DFT results

- Mg3Sb2 (P-3m1), +1.6% uniaxial strain along [0001], other dimensions held: PBEsol0 calculated lowest direct band-gap energy E$_{dir}$ 2.361 eV
- NaIO$_2$F$_2$ (Cmcm), (010) in-plane biaxial strain of +1.2%: HSE06@PBE calculated lowest direct band-gap energy E$_{dir}$ 5.953 eV
- lead aluminum hafnium oxide (PbAl$_2$HfO$_6$) (R32): HSE06 calculated lowest direct band-gap energy E$_{dir}$ 4.387 eV
- strontium aluminum zirconium oxide (SrAl$_2$ZrO$_6$) (Imm2), biaxially strained by +1.6% in the (001) plane, cell otherwise fixed: HSE06@PBE calculated lowest direct band-gap energy E$_{dir}$ 5.489 eV
- yttrium bismuth vanadium oxide (YBiV$_2$O$_8$) (I$\bar{4}$m2), (110) in-plane biaxial strain of +3%: mBJ calculated lowest direct band-gap energy E$_{dir}$ 3.514 eV [expt.: unstrained Bi0.5Y0.5VO4 (alloy, I41/amd): band gap = 2.7 eV (diffuse reflectance onset)]
- ordered MoS$_{1.5}$Se$_{0.5}$ (P3m1): HSE06@PBE calculated lowest direct band-gap energy E$_{dir}$ 1.881 eV
- defect chalcopyrite CdGa2Se4 (I-4): HSE06@PBE calculated lowest direct band-gap energy E$_{dir}$ 2.256 eV [expt.: smallest direct gap = 2.41 eV (optical absorption)]
- TiSi$_2$O$_6$ (C222): PBEsol calculated lowest direct band-gap energy E$_{dir}$ 4.339 eV
- lithium tantalum oxide (LiTaO$_3$) (P4/mbm): PBE calculated lowest direct band-gap energy E$_{dir}$ 2.741 eV [expt.: LiTaO3 (R3c): smallest direct gap = 4.9 eV (298 K)]
- Ga$_2$CS (R3m): GW (G0W0@PBE) calculated lowest direct band-gap energy E$_{dir}$ 1.927 eV
- cesium sulfide (Cs$_2$S$_3$) (Cmc2$_1$): PBEsol calculated lowest direct band-gap energy E$_{dir}$ 1.346 eV
- Cu$_2$BiSbS$_4$ (P2$_1$/m), +2.4% uniaxial deformation along [010]: PBE0 calculated lowest direct band-gap energy E$_{dir}$ 2.159 eV
- rutile SnO$_2$ (P4$_2$/mnm), biaxially strained by +2.4% in the (110) plane, cell otherwise fixed: PBE (remark: doubtful: the gap is so narrow that the bands may be crossed or inverted) calculated lowest direct band-gap energy E$_{dir}$ 0.119 eV [expt.: unstrained SnO2 (P42/mnm): band gap = 3.6 eV (300 K, optical)]
- Y4MgZnS8 (F-43m): HSE06@PBE calculated lowest direct band-gap energy E$_{dir}$ 2.195 eV
- potassium magnesium phosphide (KMgP) (P4/nmm), (110) in-plane biaxial strain of -3%: HSE06@PBE calculated lowest direct band-gap energy E$_{dir}$ 2.897 eV
- lead zirconium titanium oxide (Pb$_2$ZrTiO$_6$) (I4mm): PBEsol+U calculated lowest direct band-gap energy E$_{dir}$ 2.849 eV